Computed values

Crystal  Symmetry  Case  Method  Remark  Computed band-gap energy [eV]  measured
NaNbO2  P63/mmc  -  SCAN  -  1.60  -
4H-SZn  -  -4.5% biaxial (0001) strain at constant perpendicular cell length  HSE06@PBE  -  3.48  unstrained SZn (4H, P63mc): band gap = 3.85 eV
As2MgO8Si  Amm2  -  HSE06@PBE  -  4.16  -
Al2NP  P-6m2  -  hybrid DFT (HSE06)  doubtful: the step to a band edge, which was taken from another method's bands, may not hold here  0.00  -
HfS2Se2Sn  -  two-dimensional (2D) nanosheet, in-plane uniaxial ε = -2%, ⊥ shortest lattice translation  MS2  doubtful: the gap is so narrow that the bands may be crossed or inverted  0.14  -
beta-Sb2Te3  C2/m  -  PBE+D3  -  0.00  Sb2Te3 (rhombohedral, R-3m): band gap = 0.3 eV
rock-salt CsCl  Fm-3m  -  GW (G0W0@PBEsol)  -  7.62  CsCl (Pm-3m): band gap = 8.3 eV
AsTa  I41md  biaxially strained by +1.5% in the (110) plane  DFT (PBE)  -  0.00  -